First-principles data

[PBEsol] rhombohedral MnAsTe2 in R-3m, superlattice with a 2 + 2 repeat: volumetric mass density = 6.944 g/cm3, average nearest-neighbour interatomic distance = 2.793 Å, lattice parameter a = 3.886 Å, lattice constant c = 42.24 Å, average nearest-neighbor distance around As (CN = 6) = 2.956 Å, average nearest-neighbor distance around Mn (CN = 6) = 2.755 Å
[SCAN] tetragonal YbPtPb2 in P4/mmm: cell volume per atom = 23 Å3/atom
[PET-MAD-S 1.6 (machine-learned potential)] Ru2SiGe in P-3m1, 3 + 3 superlattice: GH = 118.9 GPa, isotropic Young's modulus in the Voigt–Reuss–Hill (VRH) scheme = 300.9 GPa, ν (Hill average) = 0.266, polycrystalline longitudinal sound velocity = 6.208 km s⁻¹, aggregate shear-wave velocity VS = 3.506 km s⁻¹, Debye temperature derived from elastic moduli = 493.7 K
[PBEsol+U] tetragonal CeSeBr in P4/nmm: theoretical Eg = 0.0 eV
[HSE06] CrFeIr6 in P4/mmm, 1 + 1 superlattice (remark: doubtful: it includes the strain energy of another functional's geometry): heat of formation = -0.2 eV per atom
[MACE-MPA-0 (machine-learned potential)] orthorhombic Na2ZnFeF6 in Amm2, superlattice with a 2 + 2 repeat: cell volume per atom = 12 Å3/atom
[PBEsol] Ti2CO in P4/mmm: electronic DOS in a window of about ±0.4 eV centered on the Fermi energy = 0.445 states/eV per atom
[WC] orthorhombic Li2MnCl4 in Cmmm (remark: doubtful): reciprocal of the direction-averaged inverse hole effective mass = 1.977 mₑ
[PBEsol] monoclinic CaMgPN3 in Cm, superlattice with a 1 + 1 repeat: median energy of optical excitations = 7.844 eV
[MACE-MPA-0 (machine-learned potential)] tetragonal TaNbAu6Zn4 in P4/mmm, superlattice with a 2 + 2 repeat: heat of formation = -0.2 eV per atom
[r2SCAN] orthorhombic Au2Zn3Cu3 in Pmmm, superlattice with a 1 + 1 repeat: cell volume per atom = 14 Å3/atom
[BEEF-vdW] Co2PtPdCuSi in P-4m2, 4 + 4 superlattice: net magnetization = 0.4 μB per atom
[r²SCAN+D3(BJ)] monoclinic HfZrTi2Te8 in P2/m, superlattice with a 1 + 1 repeat: average nearest-neighbor distance around Zr (CN = 6) = 2.877 Å, average nearest-neighbor distance around Hf (CN = 6) = 2.855 Å
[rMS-RPBEl] hexagonal Mo4AlRuN2 in P-6m2, superlattice with a 2 + 2 repeat (remark: doubtful: it includes the strain energy of another functional's geometry): heat of formation = -0.1 eV per atom
[PBEsol] tetragonal WMoRuRh in P4/mmm, superlattice with a 4 + 4 repeat: heat of formation = -0.1 eV per atom
[PET-OMat-S (machine-learned potential)] tetragonal CaMg2Sb2 in I4/mmm: cell volume per atom = 28 Å3/atom [expt.: CaMg2Sb2 (P-3m1): volume 28.51 Å³/atom (diffraction)]
[LDA] orthorhombic Cu2SnSTe2 in Imm2 (remark: doubtful: it includes the strain energy of another functional's geometry): heat of formation = -0.2 eV per atom
[r2SCAN] monoclinic Ca2Sn4Se3S3 in P2/c, superlattice with a 2 + 2 repeat: cell volume per atom = 26 Å3/atom
[SOGGA11] tetragonal NiPdB in P4/mbm, superlattice with a 1 + 1 repeat: electronic DOS in a window of about ±0.4 eV centered on the Fermi energy = 0.630 states/eV per atom
[N12] orthorhombic Zn2PN3 in Cmc21: me* = 0.35 mₑ
[HSE06] Zn4Ga2MgAl in C2/m, 1 + 1 superlattice: heat of formation = 0.0 eV per atom
[MACE-MPA-0 (machine-learned potential)] TiNbCoNiCu2 in P3m1, 1 + 1 superlattice: GH = 41.40 GPa, isotropic Young's modulus in the Voigt–Reuss–Hill (VRH) scheme = 114.5 GPa, highest zone-center phonon frequency of the computed cell = 275.8 cm⁻¹, ν (Hill average) = 0.383, polycrystalline longitudinal sound velocity = 5.210 km s⁻¹, aggregate shear-wave velocity VS = 2.268 km s⁻¹
[r²SCAN+SOC] IrRh2Al3 in P4/mmm: electronic DOS in a window of about ±0.4 eV centered on the Fermi energy = 0.292 states/eV per atom
[PET-OMat-S+D3(BJ) (machine-learned potential)] trigonal Ga4TeSeS2 in P3m1, superlattice with a 1 + 1 repeat: heat of formation = -0.5 eV per atom
[HISS] tetragonal Nd2CdHg in P4/mmm, superlattice with a 1 + 1 repeat: theoretical Eg = 0.0 eV
[r2SCAN] tetragonal Sr3Zn in P4/mmm: lattice parameter a = 4.001 Å, lattice constant c = 10.45 Å, volumetric mass density = 3.256 g/cm3, average nearest-neighbour interatomic distance = 3.538 Å, average nearest-neighbor distance around Sr (CN = 12) = 4.004 Å
[HSE06] trigonal MgZnO2 in P3m1, superlattice with a 1 + 1 repeat: cell volume per atom = 12 Å3/atom
[r2SCAN] cubic MgZrCo4 in F-43m: electronic DOS in a window of about ±0.4 eV centered on the Fermi energy = 0.910 states/eV per atom, spin polarization around the Fermi energy = -47.86 %, max. atomic spin moment ms = 1.620 Bohr magnetons
[r2SCAN] monoclinic BaCaPt4Bi2Sb2 in P21/m, superlattice with a 2 + 2 repeat: cell volume per atom = 25 Å3/atom
[SCAN] inverse perovskite Sc3InC: electronic DOS in a window of about ±0.4 eV centered on the Fermi energy = 0.227 states/eV per atom
[HSE06] tetragonal Al2Te3 in I41md: theoretical Eg = 2.5 eV [expt.: Al2Te3 (hexagonal, P63mc): band gap 2.3 eV]
[revTPSS] tetragonal NbPd in P4/nmm (remark: doubtful: it includes the strain energy of another functional's geometry): heat of formation = -0.3 eV per atom